| crystal | space group | case | functional | remark | calculated energy gap [eV] | experimental value |
|---|---|---|---|---|---|---|
| Fe5O8 | No. 12 | (100) face, 14.3 Å film | HSE | doubtful: the run may have ended in a false, metastable or unconverged electronic or spin state | 1.6 | - |
| Mn2Ga2Si | - | (0001) film, about 10 Å thick (on the ordered crystal's own axes) | HSEsol | - | 0.0 | - |
| YAu | No. 63 | (100) face, 5.5 Å film | TM | - | 0.0 | - |
| D019 MoIr3 | - | (0001) face, 6.6 Å film | HSE | - | 0.0 | - |
| BaNi2Ge | P63/mmc | (10-10) surface, 7.1 Å film | HSE | - | 0.0 | - |
| CsLi2BiBr6 | R-3 | - | HISS | - | 4.5 | - |
| Ga2AlP2Sb | No. 8 | (010) face, 8.0 Å film | N12-SX | - | 1.7 | - |
| Ca2Pd2Cu | Immm | (100) surface, 6.4 Å film | HISS | - | 0.0 | - |
| Ti2TaGe2 | No. 127 | (100) face, 6.8 Å film | HSE | - | 0.0 | - |
| Ni3In | No. 194 | (10-10) face, 4.6 Å film | HSE | - | 0.0 | bulk Ni3In (P63/mmc): band gap = 0 eV (a metal, no gap) |
| RbKBrI | No. 123 | - | HSE06+D3(BJ) | - | 5.1 | - |
| LaTaGe | No. 129 | (100) face, 4.0 Å film | r²SCAN | - | 0.0 | - |
| CsRbGeCl3Br | No. 38 | - | WC | - | 1.6 | - |
| InGaAs2 | No. 26 | (010) face, 14.4 Å film | HSE | - | 1.1 | bulk Ga0.5In0.5As (alloy, F-43m): band gap = 0.81 eV |
| CsICl6 | R-3m | - | AM05 | - | 1.9 | - |
| Mg4Rh5Zn | P4/mmm | (110) surface, 6.5 Å film | r²SCAN | - | 0.0 | - |
| ScAlGe | No. 12 | (100) face, 16.4 Å film | DFT-LDA | - | 0.0 | - |
| RuRh3 | No. 123 | (110) face, 3.8 Å film | SCAN+rVV10 | - | 0.0 | - |
| ScTiCu4Al2 | No. 141 | - | HSE | - | 0.0 | - |
| Li2AlPt3Pd6 | No. 12 | - | HSE | - | 0.0 | - |
| α-gadolinium sesquisulfide | - | - | HSE | - | 1.2 | Gd2S3 (phase not stated): band gap = 2.55 eV |
| CdCl2-type CdBr2 | R-3m | sheet, 3 layers | HSE06@PBE | - | 4.1 | bulk CdBr2 (R-3m): optical gap = 4.96 eV (lowest exciton absorption band) |
| Au2ZnAt4 | No. 121 | (101) face, 11.4 Å film | HSEsol | - | 1.8 | - |
| BaCu2Sb2 | P4/nmm | (100) surface, 9.3 Å film | HSE | - | 0.0 | - |
| Ta4RhCo | No. 124 | (101) face, 7.8 Å film | HSE | - | 0.0 | - |
| MnFePtAl3 | No. 139 | - | r²SCAN | - | 0.0 | - |
| NaPdO6I | No. 149 | - | HSE | - | 3.3 | - |
| SrMnSb2 | No. 129 | (100) face, 8.7 Å film | r²SCAN | not the ground state | 0.0 | - |
| La4RuAu | No. 15 | (001) face, 12.2 Å film | HSE | - | 0.0 | - |
| ZnTe (zinc telluride) | No. 166 | - | HISS | - | 1.9 | ZnTe (F-43m): band gap = 2.26 eV (bulk) |
| La2Ag3Cu | Pmm2 | - | HSE | - | 0.0 | - |
| NaLiBe2P2 | No. 164 | - | PBEsol+D3(BJ) | - | 1.6 | - |